Compound; Space group; Case; Method; Remark; Result; experiment
ordered Zr0.5Ti0.5O2; P-4m2; under an applied pressure of 5 GPa; PET-OMat-S (machine-learned potential); -; lowest optical phonon frequency at Γ (imaginary shown as negative) -137.5 1/cm; -
ordered Cd0.5Zn0.5O; P3m1; -; DFT (LDA); -; lowest optical phonon frequency at Γ (imaginary shown as negative) 45.65 1/cm; -
LiNiO2; I41/amd; -; DFT-PBE; -; "D_calc 4.706 g cm⁻³; mean NN distance 1.957 angstrom; cell parameter a 5.656 angstrom; c 8.616 angstrom; avg. NN distance at the Ni site (6 neighbors) 1.988 angstrom"; LiNiO2 (layered, R-3m): density = 4.8 g/cm³ (theoretical (crystallographic) density)
CGeSi6; Cm; -; PET-OMat-S (machine-learned potential); -; formation energy from the elements 0.15 eV per atom; -
Co2RhTa; P4/mmm; -; WC; -; "electronic density of states near the Fermi level (within about 0.2 eV) 0.820 states/eV per atom; mean magnitude of the group velocity on the Fermi surface 3.160 10⁵ m/s"; -
AlAs2In3Sb2; Pm; -; PET-OMAD-S (machine-learned potential); -; B_0 50 GPa; -
alpha′-aluminum hydride; -; -; DFT-PBE; -; "D_calc 1.248 g cm⁻³; mean NN distance 1.721 angstrom; cell parameter a 6.527 angstrom; b lattice parameter 11.12 angstrom; c 6.599 angstrom; avg. NN distance at the H site (2 neighbors) 1.722 angstrom"; "a = 6.47, b = 11.117, c = 6.562 Å (powder neutron diffraction, on the paper's own axes); AlH3 (R-3c): density = 1.48 g/cm³"
zirconium monosilicide; Fm-3m; -; SevenNet-l3i5 (machine-learned potential); -; B_0 132 GPa; -
Ga3N4Sb; Pm; -; PET-MAD-S 1.6 (machine-learned potential); without LO-TO splitting; top zone-centre optical mode 760 1/cm; -
zinc-blende gallium antimonide; -; -; PBE+D3(BJ); -; "Voigt–Reuss–Hill shear modulus 29.66 GPa; VRH Young's modulus 74.23 GPa; C11 77.42 GPa; C12 35.86 GPa; C44 37.66 GPa; Poisson's ratio (Hill) 0.251"; shear modulus = 34 GPa (polycrystal, 298 K), Young's modulus = 88 GPa (zincblende, isotropic polycrystal average), C11 = 88.5 GPa (single crystal, 298 K, adiabatic), C12 = 41.43 GPa (zinc blende), C44 = 43.24 GPa (single crystal, 293 K, ultrasonic), Poisson's ratio = 0.31 (zincblende)
Al2TaTi; P4/mmm; -; DFT-PBE; -; calculated bandgap 0.00 eV; -
iron selenide; Cmme; under biaxial strain of +1.5% in the (001) plane, other dimensions fixed; rev-vdW-DF2; -; "mean NN distance 2.337 angstrom; smallest first-neighbour distance of iron 2.337 angstrom; longest Fe bond length in the first coordination shell 2.629 angstrom"; -
AsMn2PPb2; P4mm; cell parameters taken from Na2Mn2PAs; DFT-PBEsol; -; magnetic moment per atom 0.00 μB per atom; -
K2CuAs; Cmcm; -0.75% biaxial strain in the (001) plane; PET-OMAD-S (machine-learned potential); without LO-TO splitting; top zone-centre optical mode 278 1/cm; -
HfVSe4; P2/m; +0.75% biaxial strain in the (100) plane; DFT-PBEsol; -; magnetic moment per atom 0.19 μB per atom; -
ordered Sc0.5Ga0.5N; P4/mmm; -; DFT-PBEsol; -; cell volume per atom 10.5 Å³/atom; -